First-principles data

compound & symmetry & system & functional & remark & result & experiment \\
\hline
CaAg₂In & - & (10-10) film, around 8 Å in thickness, indices relative to the ordered structure's axes, outermost Ag exchanged for Zn & DFT-PBEsol & - & work function φ 3.39 eV & - \\
2H-silver aluminate & - & - & DFT-HSE06 & - & computed widest DOS gap near the Fermi level EF 2.885 eV; computed ε(lowest unoccupied) − ε(highest occupied) 2.885 eV & AgAlO2 (Pna21): band gap = 2.95 eV (powder) \\
Sc₄Co₃Zn & P4/mmm & Cd at the Zn position (Cd_Zn), site fraction 1/4 & PBEsol+DMFT & - & largest paramagnetic-state d-shell local moment at long times 0.300 Bohr magnetons; largest instantaneous d-electron local moment 1.451 Bohr magnetons & - \\
Cd2GeAs4 & Pnma & Mo substituting for Cd, 1 in 8 & DFT-HSE06 & doubtful: the run may have ended in a false, metastable or unconverged electronic or spin state & computed ε(lowest unoccupied) − ε(highest occupied) 0.000 eV & - \\
SrMnSb₂ & P4/nmm & (101)-oriented surface, 8.1 Å thick & DFT (LDA) & not the ground state; doubtful: it includes the strain energy of another functional's geometry & surface formation energy 0.60 J/m² & - \\
chalcopyrite silver gallium telluride & - & - & B1WC & - & computed widest DOS gap near the Fermi level EF 1.086 eV; computed ε(lowest unoccupied) − ε(highest occupied) 1.086 eV & band gap = 1.32 eV \\
HfPo & Fm3̄m & (001)-oriented surface, 11.9 Å thick & DFT-HSE06 & doubtful: it includes the strain energy of another functional's geometry & surface formation energy -1.30 J/m² & - \\
La₄RuCu₃ & Pmm2 & Au at the Cu position (Au_Cu) (next to 7 La and 2 Ru), site fraction 1/12 & vdW-DF3-opt1 & - & N(E) within ~0.4 eV of EF 0.850 states/eV per atom & - \\
orthorhombic silicon diselenide & - & Be at the Si position (Be_Si), site fraction 1/12 & r2SCAN+D3(BJ) & - & lattice constant a 5.633 Å; b lattice parameter 10.10 Å; c-axis lattice parameter 5.793 Å; mean distance between the dopant and its 4 nearest neighbours 2.235 Å; relative change in volume per atom -2.037 % & - \\
Zr2Ti3N5 & Immm & neutral Ti vacancy (site 1 of 2), 50-atom cell & r2SCAN+SOC & - & N(E) within ~0.4 eV of EF 0.378 states/eV per atom & - \\
ScNbB3 & Cmcm & - & OFR2 & - & N(E) within ~0.4 eV of EF 0.291 states/eV per atom & - \\
Zr₂PtGe & P2₁/m & (010)-oriented surface, 5.9 Å thick & MS0 & - & N(E) within ~0.2 eV of EF 0.830 states/eV per atom & - \\
Co₅Ga & C2/m & - & DFT-r2SCAN & - & N(E) within ~0.4 eV of EF 0.734 states/eV per atom; spin polarization near EF -61.45 %; largest atomic spin magnetic moment 1.862 Bohr magnetons & - \\
WSTe & - & neutral W vacancy (V_W) (12-fold site) in a sheet, 36 atoms per supercell, pure elements as reference & r2SCAN+D3(BJ)+SOC & doubtful: it includes the strain energy of another functional's geometry & ΔEf 3.76 eV & - \\
NaAg₂AlF₆ & R3̄ & Sr at the Na position (Sr_Na), site fraction 1/4 & PET-MAD-S 1.6 (machine-learned potential) & - & substitutional energy -1.90 eV & - \\
D022 titanium trialuminide & - & Au at the Al position (Au_Al) (site 1 of 2), site fraction 1/27 & DFT-HSE06 & - & N(E) within ~0.4 eV of EF 0.388 states/eV per atom & - \\
Nb₂Fe₃Co & R3̄m & Ru at the Fe position (Ru_Fe), site fraction 1/12 & TM & - & N(E) within ~0.4 eV of EF 1.206 states/eV per atom; spin polarization near EF -4.72 %; total spin moment per cell 14.87 Bohr magnetons; largest atomic spin magnetic moment 1.480 Bohr magnetons & - \\
CsKCdPb & Ama2 & - & DFT-PBEsol & - & computed widest DOS gap near the Fermi level EF 0.289 eV; computed ε(lowest unoccupied) − ε(highest occupied) 0.289 eV & - \\
In2Al2NAs3 & Amm2 & neutral In vacancy (next to 2 As and 2 N), 32-atom cell, from the pure elements & DFT-r2SCAN & - & ΔEf 2.31 eV & - \\
V₂Ru₂Ga & Cmcm & - & DFT-PBEsol & - & N(E) within ~0.2 eV of EF 0.506 states/eV per atom; isotropic shear modulus μ (Hill approximation) 110.1 GPa; polycrystalline Young's modulus (Hill) 287.2 GPa; Poisson's ratio from the Hill-averaged bulk and shear moduli 0.304; longitudinal sound velocity vl (polycrystalline) 6.443 km/s; polycrystalline shear wave velocity 3.416 km/s & - \\
PuZnGa & Imma & - & TM & - & net magnetization 1.78 Bohr magnetons per atom & - \\
SrRhO₆At & P312 & (112̄0)-oriented surface, 5.4 Å thick & PET-MAD-S 1.6 (machine-learned potential) & - & surface formation energy 0.77 J/m² & - \\
Hf2TeSe5 & Pm & - & rVV10 & - & N(E) within ~0.4 eV of EF 0.218 states/eV per atom; isotropic shear modulus μ (Hill approximation) 20.22 GPa; polycrystalline Young's modulus (Hill) 51.77 GPa; highest phonon frequency at q = 0 for the cell used in the calculation 216.6 cm^-1; mixing enthalpy with respect to P1̄ HfTe₃ and P1̄ HfSe₃ -8.041 meV/atom; Poisson's ratio from the Hill-averaged bulk and shear moduli 0.280 & - \\
cesium silver bismuth bromide & I4/mmm & - & DFT (LDA) & - & computed widest DOS gap near the Fermi level EF 1.085 eV; computed ε(lowest unoccupied) − ε(highest occupied) 1.085 eV & Cs2AgBiBr6 (Fm-3m): band gap = 2.3 eV (indirect) \\